DFT results

Calculations on SnSi<sub>3</sub> (P3m1, trigonal) (uniaxial strain ε = -3% along [0001]) with GGA-PBEsol yield a volume of 23 Å³/atom.
With DD-r²SCANH, we obtain for Ga<sub>3</sub>AlPAs<sub>3</sub> (R3m, rhombohedral) (ε<sub>biax</sub> = -2.4% in the (11-20) plane) a calculated band gap of 1.8 eV.
Calculations on ZrRu<sub>2</sub>Si (Fm-3m, cubic) (constrained to the TiRu<sub>2</sub>Si lattice) with r²SCAN+SOC yield a calculated band gap of 0.4 eV.
With PET-OMat-S (machine-learned potential), we obtain for elpasolite cesium silver indium chloride a volume of 30 Å³/atom. Experimentally, it has a volume of 28.68 Å³/atom (213 K, diffraction).
Calculations on TiNbMoCo (F-43m) with PBEsol+SOC yield a net magnetic moment of 0.1 μB/atom.
With HSE, we obtain for MgCdSe2 (P-4m2) a calculated smallest direct gap of 2.329 eV.
With r²SCAN, we obtain for In5GaSb6 (C222) (remark: without LO-TO splitting) a highest zone-center phonon frequency of 198 cm-1.
With WC, we obtain for K<sub>3</sub>Ta<sub>2</sub>BiO<sub>9</sub> (P-3m1, trigonal) a volume of 13 Å³/atom.
With GGA-PBEsol, we obtain for SrMg<sub>2</sub>In<sub>2</sub> (I4/mmm, tetragonal) a volume of 28 Å³/atom.
Calculations on FeNi<sub>4</sub> (Immm, orthorhombic) (ε<sub>biax</sub> = +3% in the (100) plane) with AM05 yield a net magnetic moment of 1.0 μB/atom. Experiment gives unstrained Ni0.8Fe0.2 (alloy, Fm-3m) a saturation moment per atom of 1 μB.
Calculations on TaMoVCrC2 (P4mm) (-1% uniaxial strain along [110]) with MS2 yield a calculated band gap of 0.0 eV.
With r²SCAN, we obtain for PdPt<sub>5</sub>Cu<sub>2</sub> (I4/mmm, tetragonal) a density of states within about 0.2 eV of the Fermi level of 0.821 states/eV per atom.
Calculations on Ta<sub>3</sub>S (Pm-3n, cubic) with HSE yield a formation energy of 0.0 eV/atom.
With GGA-PBEsol, we obtain for Ba<sub>5</sub>SrSSe<sub>3</sub>Te<sub>2</sub> (Cm, monoclinic) (remark: doubtful) a mean electron effective mass of 0.38 m_e.
With r²SCAN, we obtain for Ge<sub>4</sub>RuP<sub>4</sub> (P1, triclinic) (ε<sub>biax</sub> = -3% in the (001) plane) a calculated smallest direct gap of 1.527 eV.
Calculations on AuGaTe<sub>2</sub> (I-42d, tetragonal) with LDA yield a formation energy of -0.2 eV/atom.
Calculations on A15 Ti<sub>3</sub>Ir with r²SCAN+SOC yield a formation energy of -0.6 eV/atom.
Calculations on Rb<sub>3</sub>Ag<sub>3</sub>Sb<sub>2</sub> (R-3m, rhombohedral) with PET-OMat-S (machine-learned potential) yield a formation energy of -0.3 eV/atom.
Calculations on Zr<sub>2</sub>Ti<sub>3</sub>Ir (R-3m, rhombohedral) with r²SCAN yield a volume of 18 Å³/atom.
With HISS, we obtain for Ca<sub>4</sub>MgTe<sub>2</sub>S<sub>3</sub> (Imm2, orthorhombic) a calculated band gap of 2.9 eV.
Calculations on RbInPH (P63mc) with GGA-PBEsol yield a formation energy of -0.3 eV/atom.
With MGGAC, we obtain for BeHg<sub>2</sub>Zn<sub>2</sub>Te<sub>5</sub> (R3m, rhombohedral) a calculated band gap of 1.6 eV.
With BEEF-vdW, we obtain for VPtAl (F-43m, cubic) a highest zone-centre vibration of the computed cell of 333.2 cm⁻¹.
Calculations on chalcopyrite GaAlN<sub>2</sub> (ε<sub>biax</sub> = -0.75% in the (001) plane) with PET-OMat-S (machine-learned potential) yield an energy relative to the unstrained cell of 1.113 meV/atom and a mean in-plane stress, positive in tension of -2.144 GPa.
With PET-OMAD-S (machine-learned potential), we obtain for Sn<sub>3</sub>NO<sub>4</sub>F<sub>3</sub> (R3, rhombohedral) (at 5 GPa) (remark: without LO-TO splitting) a highest zone-center phonon frequency of 1318 cm-1.
With r²SCAN, we obtain for Cd<sub>3</sub>MgSe<sub>2</sub>Te<sub>2</sub> (P3m1, trigonal) a volume of 32 Å³/atom.
Calculations on TiTa<sub>2</sub>W<sub>3</sub> (Amm2, orthorhombic) with TM yield a density of states within about 0.2 eV of the Fermi level of 0.927 states/eV per atom.
Calculations on Mg<sub>2</sub>Zn<sub>2</sub>S<sub>3</sub>Te (Cmmm, orthorhombic) (constrained to the Mg<sub>2</sub>Cd<sub>2</sub>S<sub>3</sub>Te lattice) with HSE yield a calculated band gap of 0.0 eV.
Calculations on Zr<sub>2</sub>BC (Amm2, orthorhombic) with r²SCAN (remark: without LO-TO splitting) yield a highest zone-center phonon frequency of 551 cm-1.
With vdW-DF-C09, we obtain for CaAg<sub>2</sub>Se<sub>2</sub> (P-3m1, trigonal) a hole mass (harmonic mean over directions) of 0.248 m_e.
With GGA-PBEsol, we obtain for SrMgAg<sub>2</sub>Zn<sub>2</sub> (P-3m1, trigonal) a formation energy of -0.2 eV/atom.
Calculations on 2-MnP4 (P-1) (-1% biaxial strain in the (010) plane) with MACE-MPA-0+D3(BJ) (machine-learned potential) yield a lowest optical phonon at the zone centre (negative if imaginary) of 101.8 cm⁻¹.